Au2TlRbBr6 [Cm], no spin by r2SCAN+rVV10 -> V/N 31.9 Å³/atom
Na4Al3Si3O13 [C2] by r2SCAN -> density 2.33 g/cm^3, E_hull (compound itself excluded from the hull) 71 meV per atom, cohesive energy of the solid 5.64 eV per atom
GaFe2GeN4 [I-4] by r2SCAN -> density 5.68 g/cm^3, cohesive energy of the solid 4.62 eV per atom, DOS at E_F 0.443 per eV per atom
Be2Ni3Zr [P-62m] by r2SCAN -> E_f -0.37 eV per atom
MnIr2Ga4 [I41/a] by r2SCAN -> E_f -0.34 eV per atom
BaAg2GeSe4 [I222] by r2SCAN+rVV10 -> theoretical bandgap 0.39 eV; vs experimental value: band gap 1.57 eV (298 K, diffuse reflectance)
KCoVSiO6 [C2] by r2SCAN+U -> minimum of the donor d character at the valence band edge and the acceptor d character at the conduction band edge 58 %
CdTe [P6422] by PBE -> V/N 32.3 Å³/atom; vs experimental value: CdTe (F-43m): volume 34.01 Å³/atom (diffraction)